Simulation summary

* LiNiPO4 (Cmcm): r2SCAN+U largest magnetic moment from the spin density integrated over an atomic sphere 1.73 μB, energy of the lowest competing magnetic order relative to the lowest altermagnetic order -3.1 meV per magnetic atom [measured: LiNiPO4 (olivine, Pnma): ordered moment 2.2 μB (for Ni)]
* Rb2ThSi3O9 (P63/m): r2SCAN shifted to the HSE06 gap direct absorption edge (α = 1 μm⁻¹) 7.45 eV, calculated onset–gap separation (E_onset − E_gap) 1.19 eV, direct absorption edge (α = 10 μm⁻¹) 7.84 eV, 589 nm absorption coefficient due to k-conserving transitions 0.00 per μm, limiting efficiency of a 0.5-micrometre-thick solar cell based on the direct absorption spectrum 0.0 %
* ZnLiK2F6 (Fm-3m): r2SCAN meta-GGA unscreened free-carrier plasma energy ħω_p 1.01 eV, lowest volume plasmon energy Ep 0.65 eV, width of the transparent region above the plasmon frequency 0.09 eV, percentage of solar radiation absorbed by an opaque slab 83 %, visible light transmittance of a 10 nm film 96 %, mean interband ε″ (800–2500 nm) 2.7
* CuRb2P (Cmcm): HSE06 hybrid DFT calculated min. direct gap 1.88 eV, calculated band gap with SOC 1.88 eV